formula  symmetry  method  remark  enthalpy of formation [eV atom⁻¹]  measured
ordered Sc0.625In0.375N  No. 166  r²SCAN  -  -1.32  -
InAgFr2Cl6  No. 225  PBEsol+SOC  doubtful: it includes the strain energy of another functional's geometry  -1.40  -
ZnCa4  No. 139  r²SCAN  -  -0.09  -
PdSr  No. 166  vdW-DF3-opt2  -  -0.47  -
GaSc2N3  No. 12  PET-OMAD-S (machine-learned potential)  -  -1.43  -
AlIn4CuSe8  No. 111  HSE06  -  -0.69  -
ordered Mg0.25Cd0.75O  No. 139  r²SCAN  -  -1.64  -
ordered InP0.5As0.25Sb0.25  No. 156  PET-OMat-S (machine-learned potential)  -  -0.16  -
AuScSe2  No. 160  PBEsol  -  -0.95  -
KCsO  No. 160  PBEsol+D3(BJ)  doubtful: it includes the strain energy of another functional's geometry  -1.17  -
AgBS2  I-42d  LAK  -  -0.38  -
TaCs2OBr3Cl2  No. 42  LDA  -  -2.17  -
AuB  No. 164  PBEsol  -  0.46  -
BiNaK2  No. 216  HSE06  -  -0.42  -
η-AuSn4  Ccce  optB86b-vdW  -  -0.13  AuSn4 (Aea2): formation enthalpy -39.5 kJ/mol (by solution calorimetry)
GaB4P4Sb  No. 44  r2SCAN-L  doubtful: it includes the strain energy of another functional's geometry  -0.14  -